Computed values

TaNbRu2 (P4/mmm), (110) surface, 4.3 Å film by PET-OMat-S (machine-learned potential) => surface energy γ 2.32 J/m²
In2SiS (R3m) by PBEsol => electronic density of states near the Fermi level (within about 0.4 eV) 0.189 states/eV per atom
Sn3S2Se4 (Cm), I substituting for S (site 1 of 2), 1 out of 6 by PET-MAD-S 1.6+D3(BJ) (machine-learned potential) => substitution energy E_sub -0.06 eV
In2WO6(001) slab (P4_2/mnm), 4.8-Å-thick slab by WC (remark: doubtful: it includes the strain energy of another functional's geometry) => surface energy γ 1.50 J/m²
ZrPtS2Se2 (Pm), sheet, 1 layer by HSE06@PBE => computed lowest direct bandgap 1.759 eV
hexagonal diamond elemental silicon(11-20) slab (P6_3/mmc), H-capped slab of thickness 9.5 Å by HSE06 => CBM depth below vacuum 3.18 eV
RuPtGeSi(001) slab (P2_1), 4.9-Å-thick slab by r2SCAN => computed energy gap 0.00 eV
Zr3TiN4 (P4/mmm), Pb substituting for Zr (site 1 of 2), +0.75% biaxial strain in the (001) plane, 1/12 doping by PBEsol => electronic density of states near the Fermi level (within about 0.4 eV) 0.388 states/eV per atom
LaRhGe3 (I4mm), (100) surface, 6.6 Å film by r2SCAN+rVV10 => computed energy gap 0.00 eV; vs measured: bulk LaRhGe3 (I4mm): band gap 0 eV (a metal, no gap)
InScO3 (C2/m), (001) surface, 13.1 Å film by PBEsol => VBM depth below vacuum 6.50 eV
In2SnSiO7(010) slab (Cm), 13.3-Å-thick slab by SevenNet-0 (machine-learned potential) => surface energy γ 0.91 J/m²
CdZn5O6 (P3m1), S substituting for O (site 4 of 6), 1 out of 24 by HSE06@PBE => computed largest eigenvalue gap in the neighborhood of the Fermi level 1.490 eV, computed HOMO-LUMO energy gap ΔEHL 1.490 eV
HfTiO4 (hafnium titanate) (P2_12_12), F substituting for O (next to 2 Hf and 1 Ti), dopant: F, 12.5% by PBEsol => lattice parameter a 4.712 angstrom, unit cell dimension b 5.163 angstrom, c 5.678 angstrom, ⟨dNN⟩ (dopant site, 3-fold coordination) 2.190 angstrom, relative change in mean atomic volume 2.669 %
Hf2TiSe4Te2 (P3m1) by PBE+D3(BJ) => ΔHf -1.10 eV per atom
YAlO3, (11-20) film, about 8 Å thick (on the ordered crystal's own axes), with S for the outermost O by BLYP => computed lowest direct bandgap 3.224 eV
MoNiSi(110) slab (F-43m), 9.8-Å-thick slab by PET-OMat-S (machine-learned potential) => surface energy γ 1.62 J/m²